orthorhombic SiSe₂, +1.5% (001) biaxial strain / MACE-MPA-0+D3(BJ) (machine-learned potential) / volume per atom 29 Å³ per atom [measured: unstrained SiSe2 (Ibam): volume 28.25 Å³/atom (diffraction)]
TiAu₄ [I4/m] / DFT-PBEsol / volume per atom 17 Å³ per atom
In₄S₂Se₃Te [Pm], at 4.5 GPa / DFT (LDA) / volume per atom 23 Å³ per atom
GdSn3 [Pm-3m] / DFT-HSE06 (remark: not the ground state) / volume per atom 26 Å³ per atom [measured: volume 25.46 Å³/atom (diffraction)]
rock-salt CdS [Fm-3m], at 5 GPa / r2SCAN+SOC / volume per atom 19 Å³ per atom [measured: CdS (F-43m) at ambient pressure: volume 24.81 Å³/atom (diffraction)]
La₅V₂O₁₂ [C2/m], spin-paired calculation / DFT-PBEsol / volume per atom 15 Å³ per atom
LaCo₂GeSb [P4/nmm] / DFT-r2SCAN / volume per atom 18 Å³ per atom
Rb₆H₄ClF [C2/m] / DFT-HSE06 / volume per atom 28 Å³ per atom
ordered PbS₀.₂₅Se₀.₇₅ [Cmmm] / DFT-r2SCAN / volume per atom 29 Å³ per atom
TiNbAs [P4/nmm] / DFT-PBEsol / volume per atom 16 Å³ per atom
C₈H₄F₂O₂ [C2/c] / r2SCAN+D3(BJ) / volume per atom 12 Å³ per atom
Pb₂CdSnS₄ [R-3m] / BEEF-vdW / volume per atom 26 Å³ per atom
Zn₃STe₂ [C222], P2 configuration / DFT-PBEsol / volume per atom 22 Å³ per atom
ThFe₂Si₂ [I4/mmm] / DFT-r2SCAN / volume per atom 16 Å³ per atom
BaCu₂P₂ [I4/mmm] / DFT-PBEsol / volume per atom 19 Å³ per atom
Co₃Pd₂ [P4/mmm] / BEEF-vdW / volume per atom 13 Å³ per atom
WN₂ [R-3m] / r2SCAN+SOC / volume per atom 10 Å³ per atom
RbMg4Bi3 [P4/mmm] / DFT-HSE06 / volume per atom 33 Å³ per atom
V₄IrNi₃ [R-3m] / DFT-PBEsol / volume per atom 12 Å³ per atom
PdCu₂Al₃ [P4/mmm], +0.8% (001) biaxial strain / DFT-PBEsol / volume per atom 13 Å³ per atom
AuSn [R-3m] / PET-MAD-S 1.6 (machine-learned potential) / volume per atom 23 Å³ per atom [measured: AuSn (P63/mmc): volume 22.35 Å³/atom (diffraction)]
Mg₂Hg₂ZnTe₅ [R3m] / DFT-r2SCAN / volume per atom 33 Å³ per atom
C₃H₁₂InN [R3m], at 3 GPa / SCAN+rVV10 / volume per atom 8 Å³ per atom
K₂CdSnI₆ [R3], +2% (0001) biaxial strain / DFT-HSE06 / volume per atom 44 Å³ per atom